Computed values

orthorhombic Cr3MoO12 (Cmmm) by DFT (LDA) => volume 12 Å3/atom
CaF2-type CoSi2 by MACE-MPA-0 (machine-learned potential) => volume 13 Å3/atom [observed: volume 12.87 Å³/atom (diffraction)]
trigonal ordered Cd0.25Zn0.75S0.875Se0.125 (P3m1), -0.8% (0001) biaxial strain by PET-OMAD-S (machine-learned potential) => volume 21 Å3/atom
TiS2 (P-3m1), +1.5% biaxial strain in the (0001) plane by PBE+D3(BJ) => volume 18 Å3/atom [observed: unstrained TiS2 (P-3m1): volume 19.14 Å³/atom (diffraction)]
orthorhombic MgHfTiO5 (Amm2), under uniaxial strain of -3.6% in the [001] direction by DFT-PBEsol => volume 12 Å3/atom
cubic Zr3VO8 (Pm-3m), at 2 gigapascals by MACE-MPA-0 (machine-learned potential) => volume 11 Å3/atom
hexagonal AgBiO2 (P63/mmc) by DFT-PBE => volume 19 Å3/atom
ZnSiO3 (Cm) by DFT-PBE => volume 11 Å3/atom [observed: ZnSiO3 (C2/c): volume 11.05 Å³/atom (diffraction)]
orthorhombic ordered Sn0.5Si0.5O2 (Cmmm), -3% (100) biaxial strain by DFT-PBE => volume 10 Å3/atom
rhombohedral Hf3N2 (R3m), +0.75% (0001) biaxial strain by DFT-PBEsol => volume 14 Å3/atom
tetragonal Li3GaN2 (I41/amd) by DFT-PBEsol => volume 11 Å3/atom [observed: Li3GaN2 (Ia-3): volume 9.20 Å³/atom (diffraction)]
BaCaF4 (R-3m) by DFT-PBEsol => volume 16 Å3/atom